First-principles data

[GGA-PBEsol] CuAlF6 (P3) (remark: doubtful): energy relative to the ordered R-3 structure = -8.348 meV per atom
[SCAN0] cubic CsPbBr3 (Pm-3m, No. 221): average volume per atom = 41 Å³/atom; vs experiment: volume = 40.45 Å³/atom (diffraction)
[DFT-LDA] CN (Pnnm, No. 58), under an applied pressure of 8 GPa: calculated lowest direct band-gap energy E_dir = 4.774 eV
[r²SCAN] Ba2MnO3 (P-3m1, No. 164) (remark: doubtful): calculated bandgap = 1.4 eV
[r²SCAN] MnPt4Cd3 (Pmmm): density of electronic states g(E) within roughly 0.2 eV on either side of the Fermi level = 0.243 states/eV per atom, spin polarization near EF = -6.72 %, maximum site-projected spin moment = 4.299 μ_B
[r²SCAN+D3(BJ)] 1T-TiS2 (P-3m1): lattice constant a = 3.403 angstrom, unit-cell parameter c = 5.685 angstrom, crystal density = 3.261 g cm⁻³, average nearest-neighbor distance ⟨dNN⟩ = 2.416 angstrom, distance from sulfur to the closest atom in its first coordination shell = 2.416 angstrom, longest S bond length in the first coordination shell = 2.416 angstrom; vs experiment: a = 3.4 Å (powder X-ray diffraction), density = 3.22 g/cm³ (approximate)
[r²SCAN] La4Au3Zn (Pmm2, No. 25): average volume per atom = 28 Å³/atom
[r²SCAN] Ba2TlNbO6 (R-3, No. 148): relative energy vs. the I4/m polymorph = 0.18 meV per atom